Simulation summary

PET-MAD-S 1.6 (machine-learned potential) gives CaIn2Sb in P4/mmm (on the lattice of CaIn2Bi) a stiffness matrix element C44 of 12.58 GPa, a Poisson's ratio from the Hill-averaged bulk and shear moduli of 0.308, a longitudinal sound velocity vl (polycrystalline) of 3.068 km s⁻¹, a speed of sound (shear waves, polycrystal) of 1.615 km s⁻¹ and a θD^el of 177.1 K.
PBEsol gives W3Pb in Pm-3n (+1.5% biaxial strain parallel to (111)) (remark: doubtful: two programs disagree under PBEsol) an extinction coefficient at 589 nm of 3.352.
RS-DDH predicts that Mg2Al2MnS6 in C2/m has a magnetic moment per atom of 0.45 Bohr magnetons per atom.
SCAN predicts that MgYAu2 in Amm2 has a DOS near EF (about ±0.2 eV) of 0.498 states/eV per atom and an average vF of 5.093 10⁵ m/s.
rVV10 predicts that C14H8CuAs6O2 in P-1 (pressurized to 3 GPa) has a volume per atom of 12.1 Å3/atom.
HSE06 gives orthorhombic CaZrO3 in Pnma (+0.8% biaxial strain parallel to (010)) a volume per atom of 13.0 Å3/atom. Experiment gives unstrained CaZrO3 (Pnma) a volume of 12.87 Å³/atom (diffraction).
PBEsol gives Ru7Rh2Ni in P3m1 a volume per atom of 13.1 Å3/atom.
PBEsol gives Mg2RuH6 in Fm-3m (remark: doubtful) a harmonic mean of the directional hole effective masses of 8.257 m0.
PBEsol+DMFT predicts that Hf3Zr3RuSb2 in P-62m has a largest screened d-shell local moment in the paramagnetic phase of 0.055 μ_B, a max. d-shell μ_inst of 1.500 μ_B and a ratio of the quasiparticle effective mass to the band mass of 1.016.
MACE-MPA-0 (machine-learned potential) gives Sr2BiPO6 in Cmc21 a Voigt–Reuss–Hill shear modulus of 23.44 GPa, an aggregate Young's modulus Y (VRH) of 60.90 GPa, a Poisson's ratio from the Hill-averaged bulk and shear moduli of 0.299, a longitudinal sound velocity vl (polycrystalline) of 3.997 km s⁻¹, a speed of sound (shear waves, polycrystal) of 2.140 km s⁻¹ and a θD^el of 279.0 K.
SevenNet-0 (machine-learned potential) gives La4AsS7 in P-4m2 a volume per atom of 22.9 Å3/atom.
r2SCAN gives HfTi2Zn2Al2 in C2/m (+1.5% biaxial strain parallel to (001)) a strain energy of 4.893 meV atom⁻¹ and a mean biaxial stress (tension positive) of 3.218 GPa.